{"compound": "MnHf4", "space_group": "No. 87", "method": "r²SCAN", "atomic volume [Å3/atom]": 19.7}
{"compound": "InNiTi", "space_group": "No. 194", "method": "PET-OMat-S (machine-learned potential)", "atomic volume [Å3/atom]": 15.9}
{"compound": "AlScYN3", "space_group": "No. 156", "system": "+2% uniaxial strain along [0001]", "method": "PBEsol", "atomic volume [Å3/atom]": 11.4}
{"compound": "Sr3BaH4As4", "space_group": "No. 44", "method": "rev-vdW-DF2", "atomic volume [Å3/atom]": 24.8}
{"compound": "ZnHg3STe3", "space_group": "No. 160", "system": "+2.4% biaxial strain in the (11-20) plane", "method": "HSE06", "atomic volume [Å3/atom]": 32.0}
{"compound": "Sn3TeSe8", "space_group": "R-3m", "method": "r²SCAN+D3(BJ)", "atomic volume [Å3/atom]": 26.9}
{"compound": "Al2Pt5Gd", "space_group": "No. 139", "method": "HSEsol", "atomic volume [Å3/atom]": 15.5}
{"compound": "ordered Ta1.5Nb2.5Au", "space_group": "No. 38", "method": "HISS", "atomic volume [Å3/atom]": 17.7}
{"compound": "ZnLaGe3", "space_group": "No. 119", "method": "LDA", "atomic volume [Å3/atom]": 20.1}
{"compound": "Al3CuNi2", "space_group": "No. 65", "system": "at 10 GPa", "method": "r²SCAN+rVV10", "atomic volume [Å3/atom]": 11.4}
{"compound": "cubic boron arsenide", "space_group": "No. 216", "system": "+2% biaxial strain in the (110) plane", "method": "GFN1-xTB (tight binding)", "atomic volume [Å3/atom]": 13.5, "lab value": "unstrained BAs (F-43m): volume 13.63 Å³/atom (diffraction)"}
{"compound": "Pt2Al", "space_group": "Fm-3m", "method": "optB88-vdW", "atomic volume [Å3/atom]": 16.4}
{"compound": "copper diselenite", "space_group": "No. 15", "method": "HSE06+D3(BJ)", "remark": "not the ground state", "atomic volume [Å3/atom]": 13.5, "lab value": "volume 13.97 Å³/atom (292 K, diffraction)"}
{"compound": "Mn2Y4Zn3Mg3", "space_group": "No. 139", "method": "HISS", "atomic volume [Å3/atom]": 22.8}
{"compound": "BaAgGa3", "space_group": "I4mm", "method": "PBEsol", "atomic volume [Å3/atom]": 22.2}
{"compound": "LiBa4B3N6", "space_group": "Im-3m", "method": "r²SCAN+SOC", "atomic volume [Å3/atom]": 17.3}
{"compound": "Al3GaN3P", "space_group": "No. 38", "method": "HSE12s", "atomic volume [Å3/atom]": 12.6}
{"compound": "TeSe2", "space_group": "C2", "system": "+1.6% uniaxial strain along [010]", "method": "r²SCAN+D3(BJ)", "atomic volume [Å3/atom]": 29.2}
{"compound": "Sb2GaP3", "space_group": "No. 146", "method": "PBEsol", "atomic volume [Å3/atom]": 24.7}
{"compound": "hexagonal Mn3Ge", "space_group": "No. 194", "system": "-1.5% uniaxial strain along [0001]", "method": "MACE-MPA-0 (machine-learned potential)", "atomic volume [Å3/atom]": 11.8}
{"compound": "SnGa2Au2", "space_group": "No. 164", "method": "r²SCAN+rVV10", "atomic volume [Å3/atom]": 20.6}
{"compound": "Bi2CeLi3", "space_group": "No. 164", "system": "-0.75% biaxial strain in the (10-10) plane", "method": "HSE06", "atomic volume [Å3/atom]": 23.6, "lab value": "unstrained Bi2CeLi3 (P-3m1): volume 23.63 Å³/atom (200 K, diffraction)"}
{"compound": "In2Y4O", "space_group": "No. 139", "method": "HSE06", "atomic volume [Å3/atom]": 25.2}
{"compound": "AlB2-type scandium diboride", "space_group": "No. 191", "method": "mBEEF", "atomic volume [Å3/atom]": 10.0, "lab value": "volume 10.08 Å³/atom (diffraction)"}
{"compound": "CuNb3", "space_group": "No. 65", "method": "r²SCAN+rVV10", "atomic volume [Å3/atom]": 16.6}
{"compound": "magnesium antimonate", "space_group": "No. 12", "method": "SevenNet-l3i5 (machine-learned potential)", "atomic volume [Å3/atom]": 12.9, "lab value": "MgSb2O6 (P42/mnm): volume 10.97 Å³/atom (diffraction)"}
{"compound": "RhFeSrP2", "space_group": "No. 119", "method": "HSE06", "atomic volume [Å3/atom]": 17.2}
{"compound": "ordered Hf0.5Zr0.5O2", "space_group": "No. 119", "system": "+1.5% biaxial strain in the (001) plane", "method": "vdW-DF-C09", "atomic volume [Å3/atom]": 14.3}
{"compound": "AlTl2LiCl6", "space_group": "No. 225", "method": "HSE06", "atomic volume [Å3/atom]": 23.9}
{"compound": "Lu3YS8", "space_group": "No. 1", "method": "optPBE-vdW", "atomic volume [Å3/atom]": 22.4}
{"compound": "magnesium telluride", "space_group": "No. 216", "method": "WC", "atomic volume [Å3/atom]": 34.0, "lab value": "MgTe (P63mc): volume 32.42 Å³/atom (diffraction)"}
{"compound": "LuTlTe2", "space_group": "R-3m", "method": "PET-OMAD-S (machine-learned potential)", "atomic volume [Å3/atom]": 31.8}